[PBEsol] AlB2-type TiB₂ (remark: doubtful: two programs disagree under PBEsol): phonon resistivity ρph perpendicular to c at room temperature = 5.953 μΩ cm, 300 K lattice-scattering resistivity along c = 7.495 μΩ cm [lab value: resistivity = 6.6 μΩ cm (single crystal, 298 K, four-point ac impedance), resistivity = 6.5 μΩ cm (single crystal, along c, 293 K)]
[PBEsol] LaScSe2 (P4/mmm), on the lattice of YScSe2: phonon resistivity ρph perpendicular to c at room temperature = 34.42 μΩ cm, 300 K lattice-scattering resistivity along c = 30.92 μΩ cm, electron-phonon coupling strength λ = 0.732, 300 K electron mean free path = 3.216 nm
[r2SCAN] Pt₃B₂ (R3̄c, no. 167): phonon resistivity ρph perpendicular to c at room temperature = 11.06 μΩ cm, 300 K lattice-scattering resistivity along c = 7.978 μΩ cm, electron-phonon coupling strength λ = 0.221, 300 K electron mean free path = 20.34 nm
[r2SCAN] CaZnSi (I4₁md, no. 109): phonon resistivity ρph perpendicular to c at room temperature = 29.28 μΩ cm, 300 K lattice-scattering resistivity along c = 131.8 μΩ cm, electron-phonon coupling strength λ = 0.382, 300 K electron mean free path = 5.646 nm
[PBEsol] Y2NiMg (P4/mmm), on the lattice of Y2NiZn: phonon resistivity ρph perpendicular to c at room temperature = 23.33 μΩ cm, electron-phonon coupling strength λ = 0.361, 300 K electron mean free path = 5.478 nm
[r2SCAN] Zr₂AlC (R3̄m, no. 166): phonon resistivity ρph perpendicular to c at room temperature = 17.87 μΩ cm, 300 K lattice-scattering resistivity along c = 79.46 μΩ cm, electron-phonon coupling strength λ = 0.366, 300 K electron mean free path = 8.445 nm
[r2SCAN] Ti₂GaSb₃ (P4̄m2, no. 115): phonon resistivity ρph perpendicular to c at room temperature = 25.24 μΩ cm, 300 K lattice-scattering resistivity along c = 140.1 μΩ cm, electron-phonon coupling strength λ = 0.371, 300 K electron mean free path = 6.922 nm
[r2SCAN] YCuSi (P6̄2m, no. 189) (remark: doubtful): phonon resistivity ρph perpendicular to c at room temperature = 93.74 μΩ cm, 300 K lattice-scattering resistivity along c = 31.13 μΩ cm, electron-phonon coupling strength λ = 0.149, 300 K electron mean free path = 11.90 nm
[r2SCAN] HfVW (P4/nmm, no. 129): phonon resistivity ρph perpendicular to c at room temperature = 35.40 μΩ cm, 300 K lattice-scattering resistivity along c = 87.81 μΩ cm, electron-phonon coupling strength λ = 1.047, 300 K electron mean free path = 2.355 nm
[r2SCAN] ZnNb₂B₆ (P6/mmm, no. 191): phonon resistivity ρph perpendicular to c at room temperature = 14.16 μΩ cm, 300 K lattice-scattering resistivity along c = 38.58 μΩ cm, electron-phonon coupling strength λ = 0.433, 300 K electron mean free path = 8.463 nm
[r2SCAN] Ag₂Cu (P6₃/mmc, no. 194), with the lattice vectors of Pt₂Cu: phonon resistivity ρph perpendicular to c at room temperature = 2.058 μΩ cm, 300 K lattice-scattering resistivity along c = 2.135 μΩ cm, electron-phonon coupling strength λ = 0.153, 300 K electron mean free path = 39.48 nm
[PBEsol] CaY₃ (P4/mmm, no. 123): phonon resistivity ρph perpendicular to c at room temperature = 65.24 μΩ cm, 300 K lattice-scattering resistivity along c = 75.97 μΩ cm, electron-phonon coupling strength λ = 0.471, 300 K electron mean free path = 2.884 nm
[PBEsol] LuCoBN (P4/nmm, no. 129), with the lattice vectors of YCoBN: phonon resistivity ρph perpendicular to c at room temperature = 14.00 μΩ cm, 300 K lattice-scattering resistivity along c = 15.19 μΩ cm, electron-phonon coupling strength λ = 0.117, 300 K electron mean free path = 20.56 nm
[r2SCAN] Au₅AgZn (P4/mmm, no. 123): phonon resistivity ρph perpendicular to c at room temperature = 6.648 μΩ cm, 300 K lattice-scattering resistivity along c = 8.418 μΩ cm, electron-phonon coupling strength λ = 0.371, 300 K electron mean free path = 17.69 nm
[r2SCAN] V₂Zn₂C (R3̄m, no. 166): phonon resistivity ρph perpendicular to c at room temperature = 55.93 μΩ cm, 300 K lattice-scattering resistivity along c = 59.91 μΩ cm, electron-phonon coupling strength λ = 0.449, 300 K electron mean free path = 3.514 nm
[r2SCAN] CaPdRhP₂ (I4̄m2, no. 119), with the lattice vectors of CaPdNiP₂: phonon resistivity ρph perpendicular to c at room temperature = 44.21 μΩ cm, 300 K lattice-scattering resistivity along c = 13.11 μΩ cm, electron-phonon coupling strength λ = 0.370, 300 K electron mean free path = 9.036 nm
[r2SCAN] RuAl₅ (I4/mcm, no. 140): phonon resistivity ρph perpendicular to c at room temperature = 52.38 μΩ cm, 300 K lattice-scattering resistivity along c = 50.58 μΩ cm, electron-phonon coupling strength λ = 0.596, 300 K electron mean free path = 3.795 nm
[r2SCAN] Zr4C2TeSe (P-6m2): phonon resistivity ρph perpendicular to c at room temperature = 15.95 μΩ cm, 300 K lattice-scattering resistivity along c = 34.55 μΩ cm, electron-phonon coupling strength λ = 0.168, 300 K electron mean free path = 17.09 nm
[r2SCAN] LuTiAl₆ (P4/mmm, no. 123): phonon resistivity ρph perpendicular to c at room temperature = 11.65 μΩ cm, 300 K lattice-scattering resistivity along c = 11.11 μΩ cm, electron-phonon coupling strength λ = 0.282, 300 K electron mean free path = 13.73 nm
[r2SCAN] Y2PdTe (R3m): phonon resistivity ρph perpendicular to c at room temperature = 57.87 μΩ cm, 300 K lattice-scattering resistivity along c = 99.22 μΩ cm, electron-phonon coupling strength λ = 0.304, 300 K electron mean free path = 7.015 nm
[r2SCAN] Mo₂Al₃ (P4/m, no. 83): phonon resistivity ρph perpendicular to c at room temperature = 65.29 μΩ cm, 300 K lattice-scattering resistivity along c = 22.31 μΩ cm, electron-phonon coupling strength λ = 0.541, 300 K electron mean free path = 5.123 nm
[r2SCAN] NbB₂ (I4₁/amd, no. 141): phonon resistivity ρph perpendicular to c at room temperature = 9.198 μΩ cm, 300 K lattice-scattering resistivity along c = 10.02 μΩ cm, electron-phonon coupling strength λ = 0.692, 300 K electron mean free path = 7.059 nm [lab value: NbB2 (P6/mmm): resistivity = 12 μΩ cm (298 K, probably sintered sample), electron–phonon coupling constant = 0.36 (polycrystal, by McMillan's formula, McMillan formula from calorimetric Tc and Debye temperature)]
[PBEsol] CuNiIn3 (P3m1), on the lattice of PdNiIn3: phonon resistivity ρph perpendicular to c at room temperature = 7.493 μΩ cm, 300 K lattice-scattering resistivity along c = 11.85 μΩ cm, electron-phonon coupling strength λ = 0.215, 300 K electron mean free path = 18.97 nm
[PBEsol] Ti6Sn2O (P-3m1) (remark: doubtful): phonon resistivity ρph perpendicular to c at room temperature = 215.9 μΩ cm, 300 K lattice-scattering resistivity along c = 81.33 μΩ cm, electron-phonon coupling strength λ = 0.777, 300 K electron mean free path = 1.397 nm
[r2SCAN] TaVN (P31m, no. 157): phonon resistivity ρph perpendicular to c at room temperature = 46.39 μΩ cm, 300 K lattice-scattering resistivity along c = 30.11 μΩ cm, electron-phonon coupling strength λ = 0.388, 300 K electron mean free path = 4.656 nm
[r2SCAN] ZrTa₂Si₂ (P4/mbm, no. 127): phonon resistivity ρph perpendicular to c at room temperature = 27.59 μΩ cm, 300 K lattice-scattering resistivity along c = 18.66 μΩ cm, electron-phonon coupling strength λ = 0.198, 300 K electron mean free path = 13.00 nm
[r2SCAN] Y3TiRu4 (P4/mmm): phonon resistivity ρph perpendicular to c at room temperature = 7.425 μΩ cm, 300 K lattice-scattering resistivity along c = 12.17 μΩ cm, electron-phonon coupling strength λ = 0.245, 300 K electron mean free path = 13.24 nm
[r2SCAN] CoPtW₂P₄ (P3̄m1, no. 164): phonon resistivity ρph perpendicular to c at room temperature = 31.70 μΩ cm, 300 K lattice-scattering resistivity along c = 65.70 μΩ cm, electron-phonon coupling strength λ = 0.445, 300 K electron mean free path = 5.813 nm
[r2SCAN] Nb₂Ni (I4/mcm, no. 140): phonon resistivity ρph perpendicular to c at room temperature = 69.78 μΩ cm, 300 K lattice-scattering resistivity along c = 48.39 μΩ cm, electron-phonon coupling strength λ = 0.790, 300 K electron mean free path = 1.710 nm
[r2SCAN] Mg₇Ga (P6̄m2, no. 187): phonon resistivity ρph perpendicular to c at room temperature = 11.67 μΩ cm, 300 K lattice-scattering resistivity along c = 11.32 μΩ cm, electron-phonon coupling strength λ = 0.398, 300 K electron mean free path = 11.57 nm
[r2SCAN] Hf₂GaN (R3m, no. 160), P = 2.5 GPa: phonon resistivity ρph perpendicular to c at room temperature = 18.84 μΩ cm, 300 K lattice-scattering resistivity along c = 36.90 μΩ cm, electron-phonon coupling strength λ = 0.379, 300 K electron mean free path = 7.421 nm
[r2SCAN] TiMo₂Ru (I4/mmm, no. 139): phonon resistivity ρph perpendicular to c at room temperature = 16.73 μΩ cm, 300 K lattice-scattering resistivity along c = 31.32 μΩ cm, electron-phonon coupling strength λ = 0.309, 300 K electron mean free path = 10.79 nm